[LDA] cesium lead bromide(100) surface (No. 140), 4.2 Å thick layer: ionization energy = 6.23 eV [observed: CsPbBr3 (orthorhombic perovskite, Pnma): ionisation energy = 6.53 eV (film, UPS with fitted band onset)]
[r2SCAN] HfVO4, thin (010)-oriented layer, ~13 Å slab cut parallel to {110} of the tetragonal parent structure, with Se occupying the outermost O sites: DOS within ~0.2 eV of EF = 0.264 states/eV per atom, spin polarization around the Fermi energy = 89.25 %, maximum atom-resolved spin moment = 1.114 μB
[PBE] Ta2WRu (No. 123): DOS within ~0.2 eV of EF = 0.423 states/eV per atom, avg. Fermi velocity vF = 3.888 10⁵ m/s
[PBE] gallium telluride, substitutional Bi impurity at the Te site in a sheet, sublattice concentration 1/18: work function = 5.08 eV
[rigid-ion Morse (force field)] Mg2TiGeO6 (No. 146): transverse wave speed cT in a polycrystalline solid = 4.437 km/s, θD from the mean sound velocity = 678.8 K
[rigid-ion Morse (force field)] ferric oxide(0001) surface (No. 167), 8.9 Å thick layer: surface energy per unit area = 3.66 J/m² [observed: Fe2O3 (R-3c): mean surface energy = 1.35 J/m² (300 K)]
[PBE] fluorite-type AuIn2(110) surface, 6.9 Å thick layer (remark: doubtful: it includes the strain energy of another functional's geometry): surface energy per unit area = 0.54 J/m²
[PBE] PdSi (P4/nmm), (001) surface, 15.1 Å film: nearest-neighbor distance averaged over all atoms = 2.468 Å, distance between the top and bottom atomic planes of the slab = 13.26 Å, shortest nearest-neighbor distance = 2.392 Å
[PW91] YSeH (P-6m2), (11-20) surface, 7.6 Å film: calculated bandgap = 1.77 eV
[PW91] Ga2NP(11-20) surface (No. 156), 5.3 Å thick layer: calculated smallest direct gap = 1.151 eV
[vdW-DF-C09] VSnO4 (No. 65): net spin moment = 0.17 μB/atom
[BLYP] ZrTiNbN3 (No. 44): DOS within ~0.4 eV of EF = 0.413 states/eV per atom
[PBE+D3(BJ)] ordered WSe1.5S0.5 (No. 8): lattice constant a = 11.26 Å, unit cell dimension b = 6.499 Å, unit-cell edge length c = 7.344 Å, conventional unit cell angle β = 120.4 deg
[PBE+D3(BJ)] InAlN2 (P3m1), neutral In vacancy (site 3 of 3), 36-atom cell (remark: doubtful: the moment doesn't fit the electron count, so bands are partly filled on this k-mesh): total spin moment ms of the cell = 2.612 μB, maximum atom-resolved spin moment = 0.465 μB
[r2SCAN] ilmenite-type lithium metaarsenate, substitutional Bi impurity at the As site, sublattice concentration 1/8: calculated largest gap near EF = 3.293 eV, calculated energy of the lowest unoccupied state relative to the highest occupied state = 3.293 eV
[r2SCAN] ruthenium dioxide(001) surface (No. 136), 6.2 Å thick layer: surface energy per unit area = 1.98 J/m²